compound	space group	lab value	method	average volume per atom [Å³ per atom]
ordered Ga0.5Al0.5VO4	C2, monoclinic	-	r²SCAN	19.2
GeY2Zn	Cmcm, orthorhombic	-	r²SCAN	22.0
CaCoF4	I41/a, tetragonal	-	r2SCAN+U	12.5
As2Ge3Te6	R-3m, rhombohedral	-	r2SCAN+D4	27.2
B2Nb4SiTi	I4/mcm, tetragonal	-	r²SCAN	13.9
B6Nb3U	Amm2, orthorhombic	-	GGA-PBE	12.0
C4MoTa3W	R3m, rhombohedral	-	GGA-PBE	11.7
CaWO4	I41/a	volume 13.02 Å³/atom (298 K, diffraction)	r2SCAN+U	13.0
ordered MnCuAs0.5P0.5	C222, orthorhombic	-	r²SCAN	15.5
As2Ga2Mg	R-3m, rhombohedral	-	r2SCAN+rVV10	21.0
FOSb	P2/c, monoclinic	FOSb (Pnma): volume 16.62 Å³/atom (diffraction)	GGA-PBE	18.2
Al2As2Cs2O7	Imm2, orthorhombic	-	r2SCAN+rVV10	18.5